DFT results

When the zinc telluride ZnTe (#181) is calculated with AM05, the theoretical smallest direct gap is 0.504 eV. In experiments on ZnTe (cubic, F-43m), the band gap is 2.26 eV (300 K).

When Pb2CO2 (I-4m2) is calculated with revPBE+D3(BJ), the theoretical band gap is 0.00 eV.

When ScCoO3 (P63/mmc) (at 3 GPa) is calculated with GGA-PBEsol, the magnetic moment per atom is 0.31 μB/atom.

We ran GGA-PBE on rhombohedral KNbO3 (R3m) (+2% biaxial strain in the (0001) plane) and found that its volume per atom is 13.8 Å³/atom. As measured, unstrained KNbO3 (P4mm) has a volume of 12.98 Å³/atom (diffraction).

When Ti2CS2 (#139) is calculated with rVV10, the E_form is -0.83 eV atom⁻¹.

We ran GGA-PBE on Li2SbOF5 (#144) and found that its cell length a is 5.093 Å, its c lattice constant is 13.86 Å, its theoretical density is 3.947 g/cc, its average nearest-neighbor distance is 1.935 Å, its smallest first-neighbour distance of oxygen is 1.853 Å and its maximum first-shell bond length around oxygen is 1.907 Å.

When the indium gallium nitride InGaN2 (#156) ((0001) in-plane biaxial strain of -1.2%) is calculated with HSE06@PBE, the theoretical smallest direct gap is 1.233 eV. In the lab, In0.5Ga0.5N (alloy, wurtzite, P63mc) shows a band gap of 1.75 eV (film, 295 K, optical absorption).

We ran MACE-MPA-0 (machine-learned potential) on the yttrium lutetium oxide YLuO3 (#167) and found that its E_form is -3.62 eV atom⁻¹.

We ran GGA-PBE on hcp Cu and found that its DOS near E_F (about ±0.2 eV) is 0.332 states/eV per atom, its average Fermi velocity is 9.613 10⁵ m/s, its Voigt–Reuss–Hill shear modulus is 49.56 GPa, its VRH Young's modulus is 132.8 GPa, its C11 is 209.8 GPa and its C12 is 118.1 GPa. Experimentally, Cu (Fm-3m) has a shear modulus of 46 GPa (99.90% pure) and a Young's modulus of 124 GPa (bulk).

We ran PBE0@PBE on the indium aluminum gallium arsenide InAlGa2As4 (#8) and found that its theoretical smallest direct gap is 1.411 eV.

We ran r²SCAN on Al6PAs5 (#6) and found that its theoretical band gap is 1.70 eV.

We ran PW91 on a sheet of Nb2CO2 (+2% equibiaxial in-plane strain) and found that its theoretical band gap is 0.00 eV.

When Al2CS (R3m) is calculated with optB86b-vdW, the volume per atom is 15.5 Å³/atom.

We ran SevenNet-0 (machine-learned potential) on BaCaSi4 (C2221) (+0.75% biaxial strain in the (010) plane) and found that its strain energy per atom is 0.605 meV atom⁻¹ and its half-trace of the in-plane stress tensor (compression negative) is 0.534 GPa.

We ran GGA-PBE on ScIn2AlN4 (P4mm) (remark: doubtful) and found that its mean electronic dielectric constant ε_∞ is 9.548.

When the cobalt nickel silicide Co4NiSi10 (#71) (at p = 4 GPa) is calculated with LDA, the volume per atom is 12.0 Å³/atom.